Simulation summary

| formula | space group | case | theory | remark | result | lab value |
|---|---|---|---|---|---|---|
| rhombohedral CdGa₄ON₄ | R3m, #160 | temperature: 300 | r2SCAN | - | maximum directional lattice thermal conductivity at room temperature from the Boltzmann transport equation with r2SCAN 45.28 W m-1 K-1; κL (avg., isotopically pure, 300 K, r2SCAN-BTE) 38.19 W m-1 K-1; r2SCAN BTE 4ph share of heat-carrying phonon scattering at room temperature 8.8 %; phonon MFP at 50% of cumulative κL at room temperature from the Boltzmann transport equation with r2SCAN 56.9 nm; r2SCAN-BTE κl ∥ a at room temperature 45.28 W m-1 K-1; lattice contribution to the thermal conductivity along b at room temperature (Boltzmann transport, r2SCAN meta-GGA) 45.28 W m-1 K-1 | - |
| δ3-molybdenum mononitride | - | - | r2SCAN | - | volume per atom 10.1 A^3/atom | volume = 10.01 Å³/atom (diffraction) |
| rhombohedral TbDyTe₂ | R3̄m, #166 | - | r2SCAN, for the best-conducting or the mean polarisation | above a zero of ε1 at 2.37 eV that is too damped to count | lowest plasmon excitation energy (polarization-averaged or polarized along the best-conducting direction) 13.86 eV | - |
| NaBiSe2 | R-3m | - | r2SCAN | - | volume per atom 26.9 A^3/atom | - |
| AuSb2 | Pa-3 | (100) surface | r2SCAN+rVV10 | - | γ_surf 0.58 J m⁻² | - |
| perovskite strontium hafnium sulfide | Pnma, #62 | - | r2SCAN+rVV10 | - | mass per unit volume 5.23 g/cm³; ΔE vs. competing phases 12 meV per atom; cohesion energy 5.68 eV/atom | - |
| hexagonal DyCu₂Ga₃ | P6/mmm, #191 | - | r2SCAN | - | enthalpy of formation -0.43 eV/atom | - |
| hexagonal CoPd₂Cu | P6̄m2, #187 | - | r2SCAN | - | magnetic moment 0.62 μB/atom | - |
| rhombohedral K₂YScO₄ | R3̄m, #166 | - | r2SCAN | - | volume per atom 14.8 A^3/atom | - |
| tetragonal PbTiO3 | P4mm | - | HSE06 | - | enthalpy of formation -2.38 eV/atom | formation enthalpy = -1145.2 kJ/mol (tetragonal, 298 K) |
| LuBO3 | Imma | - | PBE0, of the electrons alone, at long wavelengths | - | optical birefringence 0.150; refraction index 1.836 | - |
| Au4SiSe4 | I-42m | temperature: 900, bands: hse06, carriers: holes, doping: 19 | perturbation theory (r2SCAN) | - | optical dielectric constant (AMSET input) 9.8 | - |
| orthorhombic TlRuI₃ | Pnma, #62 | - | HSE06 | - | calculated smallest direct band-gap energy Eg,dir 2.17 eV | - |
| MgHf2N3 | Immm | - | r2SCAN | - | mass per unit volume 10.46 g/cm³; ΔE vs. competing phases 18 meV per atom; cohesion energy 6.60 eV/atom; electronic density of states at the Fermi level N(EF) 0.18 per eV per atom | - |
| cubic V₁₃O₁₆ | I4̄3m, #217 | double counting: fixed, bands: r2scan, kelvin: 600 | r2SCAN+DMFT at 600 K with a fixed double counting | - | relative change in ρ at one-tenth of the assumed scattering rate 6 %; thermoelectric power factor S²σ of the paramagnetic phase at 600 K from DMFT 12.3 μW/(cm K²); κe(600 K) from paramagnetic DMFT 2.5 W m-1 K-1 | - |
| hexagonal molybdic anhydride (MoO₃) | P6₃/m, #176 | - | r2SCAN | - | shear elastic modulus 27 GPa; tensile modulus 67 GPa | - |